Calculations on monoclinic Hf4Pt2In5 (No. 10) with vdW-DF2 (remark: doubtful: it includes the strain energy of another functional's geometry) yield an E_f of -0.2 eV/atom.
Calculations on tetragonal Fe6TlSn (No. 123) with PBEsol+DMFT yield a computed bandgap energy of 0.0 eV.
With r2SCAN+rVV10, we obtain for tetragonal ordered In0.5Ga0.5As0.5Sb0.5 (No. 123) (at 1.5 GPa) an average volume per atom of 23 Å³ per atom.
With rVV10, we obtain for CrPd8 (I4/mmm) (spins alternating (101) planes) (remark: doubtful: it includes the strain energy of another functional's geometry) an energy referenced to the state obtained from a ferromagnetic (FM) initial guess of -44.14 meV per Cr atom.
Calculations on rhombohedral KLi2InF6 (No. 148) with SevenNet-0 (machine-learned potential) yield a softest optical mode frequency at q = 0 (negative if unstable) of 86.14 cm^-1.
With PBEsol+D3(BJ), we obtain for hexagonal phosphoric anhydride (P2O5) (No. 194) a computed minimum direct energy gap of 1.626 eV.
Calculations on tetragonal V2Sb (No. 139) with PET-OMat-S (machine-learned potential) yield a bulk modulus K of 146 GPa.
With r2SCAN+D3(BJ), we obtain for rhombohedral C6H18B3Cl6N3Si3 (No. 161) an elastic constant C33 of 13.83 GPa, an elastic constant C44 of 3.99 GPa and a Poisson's ratio (Voigt–Reuss–Hill average) of 0.278.
With DFT-HSE06, we obtain for rhombohedral NaCrTe2 (No. 166) an average volume per atom of 32 Å³ per atom.
With DFT-r2SCAN, we obtain for tetragonal VCoGe2 (No. 129) (-1% equibiaxial strain in (001)) an a-axis length of 3.594 Å, a c of 8.226 Å, a crystallographic density Dx of 7.974 g/cm3, a mean nearest-neighbour distance of 2.452 Å, a shortest Co–neighbor distance in the first coordination shell of 2.315 Å and a d_max from Co to its first coordination shell of 2.804 Å.
Calculations on orthorhombic magnesium metastannate (MgSnO3) (No. 63) with SevenNet-0 (machine-learned potential) yield an E_f of -2.0 eV/atom.
With DFT-r2SCAN, we obtain for tetragonal Pb4SnS4Te (No. 107) (-0.5% [100] uniaxial strain) (remark: doubtful) a directionally averaged hole effective mass (harmonic mean) of 0.340 m_0.
Calculations on hexagonal SrTi2HfO6 (No. 187) with DFT-r2SCAN yield an average volume per atom of 13 Å³ per atom.
With PET-OMat-S (machine-learned potential), we obtain for A15 Zr3Sn a longitudinal sound velocity vl (polycrystalline) of 4.431 km/s, a S-wave velocity of the polycrystalline material of 2.216 km/s and a Debye temperature derived from elastic moduli of 262.5 K.
Calculations on MgV2O2F8 (C2/m) (at 1 GPa) with r2SCAN+rVV10 yield a computed minimum direct energy gap of 3.585 eV.
Calculations on Mg2ZnAs2 (Ibam) with TM yield an average volume per atom of 19 Å³ per atom.
Calculations on tetragonal SrNbPSe2 (No. 123) with WC yield a computed bandgap energy of 0.0 eV.
Calculations on C26H12Cl4GaTe14 (P21/m) with PET-OMAD-S (machine-learned potential) (remark: doubtful: it includes the strain energy of another functional's geometry) yield an E_f of 0.3 eV/atom.
Calculations on trigonal ZrGeSi2O8 (No. 143) with DFT-PBEsol yield an average volume per atom of 19 Å³ per atom.
With PBEsol+D3(BJ), we obtain for CdHg3S4 (R3m) (+1.6% uniaxial strain along [1-100]) an average volume per atom of 25 Å³ per atom.
With GW (G₀W₀@r2SCAN), we obtain for tetragonal calcium titanium trioxide (No. 140) (+0.8% [100] uniaxial strain) a computed bandgap energy of 3.9 eV. When unstrained CaTiO3 (perovskite) is measured, the band gap is 3.5 eV (approximate value).
Calculations on C6H6N4O2 (P-1) (at 6 GPa) with rVV10 (remark: doubtful: the cell isn't fully relaxed) yield an average volume per atom of 8 Å³ per atom. Experimentally, C6H6N4O2 (P-1) at ambient pressure has a volume of 9.31 Å³/atom (153 K, diffraction).
Calculations on cubic TiCo5 (No. 216) (+1.5% equibiaxial strain in (001)) with DFT-r2SCAN (remark: doubtful) yield an average DOS within approximately ±0.2 eV of the Fermi level of 1.057 states/eV per atom, a spin polarisation in the vicinity of the Fermi level of -56.18 %, a maximum local spin moment of 1.921 Bohr magnetons, an orbital contribution to the magnetic moment of the most magnetic element of 0.071 Bohr magnetons, a strain-induced change in total energy of 3.786 meV/atom and an average in-plane stress (tensile positive) of 3.081 GPa.
With DFT-PBEsol, we obtain for monoclinic TlCuSnTe3 (No. 11) an avg. NN distance at the Tl site (6 neighbors) of 3.284 Å.
Calculations on trigonal HgZn5Se2Te4 (No. 156) with DFT-PBEsol yield an E_f of -0.4 eV/atom.
With DFT-PBEsol, we obtain for rhombohedral Pd4CoCu3O8 (No. 166) an average volume per atom of 11 Å³ per atom.
With LAK, we obtain for LaMnO3 (Pnma) an average DOS within approximately ±0.4 eV of the Fermi level of 0.111 states/eV per atom, a spin polarisation in the vicinity of the Fermi level of 100 % and a maximum local spin moment of 3.794 Bohr magnetons. Experimentally, LaMnO3 (Pnma) has an ordered moment of 3.87 μB (orthorhombic perovskite, powder, for Mn, earlier experiment).
With DFT-r2SCAN, we obtain for Ni8Ge (I4/mmm) an a-axis length of 7.410 Å, a c of 3.527 Å, a crystallographic density Dx of 9.297 g/cm3 and a mean nearest-neighbour distance of 2.458 Å.
With DFT-PBEsol, we obtain for tetragonal NdBiSbO4I (No. 139) an average volume per atom of 18 Å³ per atom.
With HSE12s, we obtain for trigonal HfAlNbN3 (No. 164) (P-3m1 ordering, 33% unlike pairs) a computed bandgap energy of 0.0 eV.
Calculations on tetragonal CrPt4Ag3 (No. 139) with MACE-MPA-0 (machine-learned potential) yield an E_f of 0.0 eV/atom.
With MACE-MPA-0 (machine-learned potential), we obtain for tetragonal CaCoRuGe2 (No. 119) (remark: without LO-TO splitting) a highest-frequency Γ mode without LO–TO splitting of 259 cm^-1.